[rev-vdW-DF2] Cd2SCl2 (P-3m1, trigonal): calculated minimum direct band gap = 1.809 eV
[SCAN+rVV10] calcium hydride (P42/mnm, tetragonal): volume = 16 Å³/atom [experiment: CaH2 (Pnma): volume 12.25 Å³/atom (150 K, diffraction)]
[HSE12s] Rh2CuAl9 (P-3m1): calculated E_gap = 0.0 eV
[PBEsol] RuTiHf2N4 (P2/m, monoclinic): ΔEf = -1.3 eV atom⁻¹
[GW (G₀W₀@HSE06)] Au2LaRbBr6 (R3, rhombohedral), on the lattice of RbLaIn2Br6: calculated E_gap = 4.1 eV
[MACE-MPA-0 (machine-learned potential)] AgCu2Ba3O6 (C2/m, monoclinic): K0 = 87 GPa
[r2SCAN] ZnNbF6 (P312), +2.4% biaxial strain in the (0001) plane, other dimensions held: lowest optical-branch frequency at the BZ center (negative for an imaginary mode) = 78.05 1/cm
[r2SCAN] ordered Mg0.25Zn0.75Te (P-43m, cubic), -3% biaxial strain in the (110) plane: volume = 29 Å³/atom
[PET-OMAD-S (machine-learned potential)] GaCdPdBa (R3m, rhombohedral), -1% uniaxial strain along [0001]: lowest optical-branch frequency at the BZ center (negative for an imaginary mode) = 62.68 1/cm
[r2SCAN+D3(BJ)-ATM] Al4SiC4 (P63mc, hexagonal), +0.75% uniaxial strain along [11-20]: low-frequency dielectric constant = 14
[MACE-MPA-0 (machine-learned potential)] InCuY (C2/m, monoclinic): volume = 22 Å³/atom
[PET-OMAD-S+D3(BJ) (machine-learned potential)] N3Cl (Cmc21), at 4 GPa: lowest optical-branch frequency at the BZ center (negative for an imaginary mode) = 96.19 1/cm
[optB86b-vdW] Hg2MgTe3 (Cmc21, orthorhombic) (remark: doubtful: the gap is so narrow that the bands may be inverted): CBM effective mass = 0.03 m0
[PBEsol] Cd2YCa (Fm-3m, cubic): N(E) within ~0.2 eV of EF = 0.614 states/eV per atom, ⟨vF⟩ = 5.297 10⁵ m/s, direction-averaged Drude plasma frequency = 4.762 eV, ρ0λ averaged over transport directions = 12.80 10⁻¹⁶ Ω m²
[r2SCAN+D4] CsCdHgGaSe4 (C2): directionally averaged hole effective mass (harmonic mean) = 1.219 m0
[HSE06] ordered MgPb2Te0.5S0.5Se2 (C2/m, monoclinic): calculated minimum direct band gap = 0.929 eV, directionally averaged hole effective mass (harmonic mean) = 0.208 m0
[HSE06] φ-In2Ag: N(E) within ~0.2 eV of EF = 0.327 states/eV per atom
[PBEsol] Na2BiInSe4 (P2/m): calculated minimum direct band gap = 1.128 eV
[r2SCAN+SOC] Ti2VC3 (Immm): volume = 10 Å³/atom
[LDA+SOC] IrPdO4 (Cmmm), +2.25% biaxial strain in the (001) plane: calculated E_gap = 0.0 eV
[HSE06] ZrLaPO6 (P312, trigonal): calculated E_gap = 4.7 eV
[r2SCAN+rVV10] SrFeF6 (R-3): spin polarization P close to the Fermi level = 100 %, highest spin magnetic moment among all atomic sites = 3.389 Bohr magnetons
[PET-MAD-S 1.6 (machine-learned potential)] PbSi4C5 (P3m1): volume = 12 Å³/atom
[MACE-MPA-0 (machine-learned potential)] ZnCa3O4 (Pm, monoclinic) (remark: without LO-TO splitting): ω_max(Γ) = 460 1/cm
[PBEsol] Ni2HfLa (Amm2, orthorhombic) (remark: without LO-TO splitting): ω_max(Γ) = 176 1/cm
[PET-MAD-S 1.6 (machine-learned potential)] LiSrBa (I4mm, tetragonal): C44 = 9.85 GPa, Poisson's ratio (Hill) = 0.196, speed of sound (longitudinal, polycrystalline) = 2.870 km s⁻¹, transverse acoustic velocity vT in polycrystalline form = 1.766 km s⁻¹, Debye temperature from elastic wave velocities = 160.7 K
[r2SCAN+D3(BJ)] Bi2SrO4 (C2/m, monoclinic), -2% uniaxial strain along [001]: lowest optical-branch frequency at the BZ center (negative for an imaginary mode) = 36.06 1/cm
[HSE06] Ba4N2HBr (R-3m, rhombohedral), +1.5% biaxial strain in the (0001) plane: calculated minimum direct band gap = 2.038 eV
[rVV10] 1T-niobium ditelluride: volumetric mass density = 6.896 g cm⁻³, average distance from each atom to its closest neighbor = 2.841 Å, a = 3.742 Å, c = 6.912 Å, avg. NN distance at the Nb site (6 neighbors) = 2.841 Å [experiment: NbTe2 (C2/m): density 7.6 g/cm³; NbTe2 (P-3m1): a = 3.66 Å (nanostructure)]
[r2SCAN] Pd3Hf5 (P4/mmm, tetragonal): N(E) within ~0.2 eV of EF = 0.719 states/eV per atom
[PBEsol] wurtzite BeS (P63mc), -0.75% biaxial strain in the (11-20) plane: lowest optical-branch frequency at the BZ center (negative for an imaginary mode) = 155.2 1/cm
[HISS] ordered SnCd2Se0.5Te2.5 (P3m1, trigonal), on the lattice of Sn2Ge4SeTe5: calculated E_gap = 0.0 eV